| Crystal | Symmetry | Case | Method | Result | measured |
|---|---|---|---|---|---|
| Sn3GeC10 | R3m | - | r2SCAN | density of states within about 0.4 eV of the Fermi level 0.081 states/eV per atom | - |
| η-Mn3N2 | - | magnetic moments reversed on every other (100) plane | r2SCAN | density of states within about 0.4 eV of the Fermi level 0.302 states/eV per atom; largest spin moment on one atom 3.724 μB; energy relative to the ferromagnetic start -266.7 meV per Mn atom | Mn3N2 (I4/mmm): ordered moment 3.4 μB (for Mn, 11 K, neutron powder diffraction) |